[DFT-PBE] gamma-trisilicon tetranitride (Fd-3m, no. 227) (remark: doubtful: it includes the strain energy of another functional's geometry): formation energy from the elements = -0.87 eV/atom; vs lab value: formation enthalpy = -776 kJ/mol (powder, oxide melt drop solution calorimetry)
[CHGNet 0.3.0 (machine-learned potential)] ordered Sn0.5Si0.5O2 (Cmmm, no. 65), +2% biaxial strain in the (001) plane (remark: without LO-TO splitting): top zone-centre optical mode = 769 cm⁻¹
[r2SCAN+D3(BJ)-ATM] 2H-aluminium phosphide (remark: without LO-TO splitting): top zone-centre optical mode = 444 cm⁻¹
[DFT-PBEsol] ordered GaP0.75As0.25 (Pm, no. 6): formation energy from the elements = -0.37 eV/atom
[DFT-r2SCAN] CuCo2BiO4 (C2/m): V/N = 11.3 Å³/atom
[DFT-PBE] HfSnSiGeTe8, 2D form (remark: doubtful): work function = 4.65 eV
[PBE+D3(BJ)] WMoS3Se (P3m1, no. 156): unit-cell parameter a = 3.181 Å, c = 12.27 Å, crystallographic density D_x = 7.025 g cm⁻³, average nearest-neighbor distance = 2.425 Å, shortest S–neighbor distance in the first coordination shell = 2.397 Å, longest S–neighbour distance in the first coordination sphere = 2.414 Å
[MACE-MPA-0+D3(BJ) (machine-learned potential)] In2GaAlO6 (R3, no. 146), +2% uniaxial strain along [0001]: V/N = 10.9 Å³/atom
[DFT-r2SCAN] HfTi3 (P4/mmm) (remark: without LO-TO splitting): top zone-centre optical mode = 218 cm⁻¹
[DFT-PBE] AlB2N3 (Cmc2_1, no. 36), at 8 GPa: V/N = 7.1 Å³/atom
[PBE+D3(BJ)] Bi2Te2S (R-3m, no. 166), +3.6% biaxial strain in the (0001) plane, other dimensions held: ΔE vs. the undeformed cell = 23.31 meV/atom, average in-plane stress (tensile positive) = 3.142 GPa
[SevenNet-l3i5 (machine-learned potential)] Hf4ZrO10 (C2/m): Hill-averaged shear modulus G_H = 106.5 GPa, modulus of elasticity (Hill average) = 279.6 GPa, Poisson's ratio ν_H in the Hill approximation = 0.312, longitudinal sound velocity v_l (polycrystalline) = 6.333 km/s, shear sound speed (polycrystalline) = 3.312 km/s, Debye temperature Θ_D from the average sound velocity = 496.0 K
[optB88-vdW] 3C-SiC (F-43m) (remark: doubtful: it includes the strain energy of another functional's geometry): formation energy from the elements = -0.28 eV/atom; vs lab value: formation enthalpy = -65.3 kJ/mol (β, cubic, 298 K)
[GFN1-xTB (tight binding)] HfSi5N8 (Pm, no. 6) (remark: without LO-TO splitting): top zone-centre optical mode = 964 cm⁻¹
[PET-OMat-S (machine-learned potential)] La3Rh2 (R-3, no. 148): formation energy from the elements = -0.65 eV/atom
[mBJ] ordered Si2.5Ge0.5N4 (Pm, no. 6), -2.4% biaxial strain in the (100) plane: conduction-band effective mass = 0.49 m₀
[MACE-MPA-0 (machine-learned potential)] Ca2ZrPbO6 (Fm-3m, no. 225): formation energy from the elements = -2.43 eV/atom
[DFT-PBE] ZB gallium(III) arsenide, +2% biaxial strain in the (001) plane, other dimensions held: average nearest-neighbor distance = 2.531 Å, shortest As–neighbor distance in the first coordination shell = 2.531 Å, longest As–neighbour distance in the first coordination sphere = 2.531 Å
[DFT-PBE] PdPtTe2 (P-3m1, no. 164): density of electronic states g(E) within roughly 0.2 eV on either side of the Fermi level = 0.522 states/eV per atom
[PBEsol+D3(BJ)] BiSbTe3 (C2/m, no. 12), C2/m order with 56% unlike pairs: formation energy from the elements = -0.16 eV/atom
[MACE-MPA-0 (machine-learned potential)] HfZrNi2Sn2 (R3m), +4.5% biaxial strain in the (11-20) plane: V/N = 20.1 Å³/atom
[DFT-r2SCAN] Au2Ag (P6_3/mmc, no. 194): density of electronic states g(E) within roughly 0.2 eV on either side of the Fermi level = 0.242 states/eV per atom
[DFT-PBEsol] SrCu2Sb2 (P4/nmm, no. 129): density of electronic states g(E) within roughly 0.2 eV on either side of the Fermi level = 0.298 states/eV per atom
[PET-OMat-S (machine-learned potential)] KLiMnS2 (I-4m2, no. 119) (remark: not the ground state): bulk modulus K = 28 GPa
[DFT-PBEsol] Ti3Zn (Pmm2, no. 25), -1.5% biaxial strain in the (001) plane: density of electronic states g(E) within roughly 0.2 eV on either side of the Fermi level = 1.061 states/eV per atom, average electron speed at the Fermi level = 1.578 10⁵ m/s, ΔE vs. the undeformed cell = 5.595 meV/atom, average in-plane stress (tensile positive) = -2.989 GPa
[DFT-r2SCAN] ZrSi2O6 (C222, no. 21): V/N = 17.0 Å³/atom
[BLYP] Hf2ZrGeO8 (R3m) (remark: doubtful): conduction-band effective mass = 2.43 m₀
[DFT-PBEsol] CdMn2ZnTe4 (Pm, no. 6) (remark: doubtful: it includes the strain energy of another functional's geometry): formation energy from the elements = -0.10 eV/atom
[DFT-r2SCAN] W3ZrSi5 (Cm, no. 8): density of electronic states g(E) within roughly 0.2 eV on either side of the Fermi level = 0.346 states/eV per atom
[RPBE] ordered Mg0.5Cd0.5S (R3m, no. 160), +1% biaxial strain in the (0001) plane (remark: without LO-TO splitting): top zone-centre optical mode = 311 cm⁻¹
[DFT-r2SCAN] In2AlSb3 (P3m1, no. 156): bulk modulus K = 48 GPa
[SevenNet-0 (machine-learned potential)] TaCo6Ge6 (P6/mmm, no. 191): bulk modulus K = 182 GPa